First-principles data

We ran HSE on ScCu2InO4 (P-3m1) and found that its computed smallest direct gap is 2.880 eV.
We ran GGA-PBEsol on AlB7N8 (Imm2) (remark: doubtful: it includes the strain energy of another functional's geometry) and found that its energy of formation is -1.06 eV/atom.
When VHfS4 (C2/m) is calculated with rVV10, the net moment is 0.17 μB/atom.
We ran LDA on BaCaTi2O6 (P4/mmm) (biaxial ε∥ = -2.4%, (110) plane) and found that its volume is 11.3 Å³/atom.
When AlRe3 (R-3m) is calculated with MACE-MPA-0 (machine-learned potential), the energy of formation is 0.09 eV/atom.
When PbZnSe2 (P-6m2) is calculated with vdW-DF2 (remark: doubtful: it includes the strain energy of another functional's geometry), the energy of formation is -0.41 eV/atom.
When Er3Ni2O7 (Cmcm) is calculated with PBE+U, the volume is 11.6 Å³/atom.
When zircon-type YAsO4 (I41/amd) is calculated with GGA-PBE, the lowest optical phonon at the zone centre (negative if imaginary) is 97.24 cm⁻¹, the mean electronic relative permittivity is 3.595, the long-wavelength refractive index (mean over directions) is 1.896 and the birefringence (extraordinary less ordinary index) is 0.143.
We ran GGA-PBEsol on In6GaP5As2 (I4mm) and found that its density of states within about 0.4 eV of the Fermi level is 0.440 states/eV per atom.
When HfZrNbN3 (P3m1) (biaxial ε∥ = +1.5%, (0001) plane) is calculated with AM05, the density of states within about 0.2 eV of the Fermi level is 0.355 states/eV per atom.
When CoCu (P4/nmm) is calculated with GGA-PBEsol, the energy of formation is 0.09 eV/atom.
We ran SevenNet-0 (machine-learned potential) on MnCoPtNi (Pmmm) (-1.5% biaxial strain in the (001) plane) and found that its energy relative to the unstrained cell is 2.206 meV/atom and its mean in-plane stress, positive in tension is -2.026 GPa.
When antifluorite Mg2Ge (Fm-3m) is calculated with PET-OMat-S (machine-learned potential), the energy of formation is -0.27 eV/atom. Experimentally, it has a formation enthalpy of -103 kJ/mol (least negative of the published measurements).
We ran r²SCAN on Pb2ZnSeTe2 (P3m1) (at 3 GPa) and found that its change in volume is -10.65 %.
We ran r²SCAN on CdZnO2 (Cm) (strained +3.38% in shear between [010] and [100]) and found that its energy relative to the unstrained cell is 1.146 meV/atom and its shear stress is 0.767 GPa.
When BN (P63/mmc) (+2% biaxial strain in the (0001) plane, other dimensions held) is calculated with GW (G0W0@PBE), the computed smallest direct gap is 5.054 eV. As measured, BN (hexagonal (h-BN), P63/mmc) has a smallest direct gap of 6.45 eV (film, doped, 300 K, photocurrent excitation spectroscopy).
We ran r²SCAN on an ultrathin sheet of PtTe2 and found that its electron affinity is 4.09 eV.
When SnReS2Se2 (P3m1) is calculated with LDA, the density of states at the Fermi level is 0.514 states/eV per atom.
We ran rev-vdW-DF2 on InPbSe (R-3m) and found that its computed band gap is 0.00 eV.
We ran GGA-PBEsol on Ga3AlAs4 (Pc) and found that its energy of formation is -0.34 eV/atom.
We ran GGA-PBE on Si5C4Ge (I-4) (biaxial ε∥ = -1%, (001) plane) and found that its lowest optical phonon at the zone centre (negative if imaginary) is 219.5 cm⁻¹.
We ran r2SCAN+D3(BJ)-ATM on SrCaZrTiO6 (P-42c) (under uniaxial strain of +2% in the [001] direction) (remark: doubtful) and found that its mean electron mass is 1.34 m_e.
We ran MACE-MPA-0+D3(BJ) (machine-learned potential) on Zr3Si3N8 (P-6) and found that its shear modulus (Hill average) is 16.06 GPa, its Young's modulus (Hill average) is 46.02 GPa, its elastic constant C11 is 128.5 GPa, its elastic constant C12 is 115.2 GPa, its elastic constant C13 is 78.55 GPa and its elastic constant C33 is 239.9 GPa.
We ran GGA-PBEsol on CrPbO4 (Cmmm) and found that its volume is 11.7 Å³/atom. When CrPbO4 (P21/c) is measured, the volume is 14.67 Å³/atom (diffraction).